{"compound": "21R-silicon carbide", "space_group": "R3m, #160", "system": "-0.8% biaxial strain in the (0001) plane", "experimental value": "unstrained SiC (P3m1): volume 10.34 Å³/atom (diffraction)", "method": "Vashishta (force field)", "atomic volume [A^3/atom]": 10.2}
{"compound": "rutile tin dioxide", "system": "-1.5% uniaxial strain along [001]", "experimental value": "unstrained SnO2 (P42/mnm): volume 11.91 Å³/atom (diffraction)", "method": "DFT (LDA)", "atomic volume [A^3/atom]": 11.7}
{"compound": "Ba2TiSnO6", "space_group": "Amm2", "system": "+0.8% uniaxial strain along [001]", "method": "PET-MAD-S 1.6 (machine-learned potential)", "E(ε) − E(0) [meV atom⁻¹]": 0.539, "uniaxial normal stress (compression negative) [GPa]": 1.605}
{"compound": "tetragonal YPt2PbP", "space_group": "P4/nmm, #129", "method": "DFT-r2SCAN", "N(E) within ~0.2 eV of EF [states/eV per atom]": 0.383}
{"compound": "CdO", "space_group": "F-43m", "system": "-1.5% biaxial strain in the (001) plane", "method": "DFT-PBEsol", "lowest optical-branch frequency at the BZ center (negative for an imaginary mode) [cm-1]": 331.9}
{"compound": "GaAlInP3", "space_group": "Cm", "method": "DFT-r2SCAN", "average electron effective mass [m0]": 0.28}
{"compound": "trigonal NbW2Mo3C6", "space_group": "P3m1, #156", "system": "+4.5% uniaxial strain along [11-20], other dimensions held", "method": "revTPSS", "N(E) within ~0.4 eV of EF [states/eV per atom]": 0.301}
{"compound": "orthorhombic ZrTaC2", "space_group": "Pmm2, #25", "system": "-1% biaxial strain in the (010) plane", "method": "DFT-PBE", "a-axis lattice constant [Å]": 2.866, "unit-cell parameter b [Å]": 3.168, "cell length c [Å]": 5.461, "volumetric mass density [g/cm3]": 9.920, "average nearest-neighbor distance [Å]": 2.269, "shortest Ta–X distance (X in the first shell) [Å]": 2.216}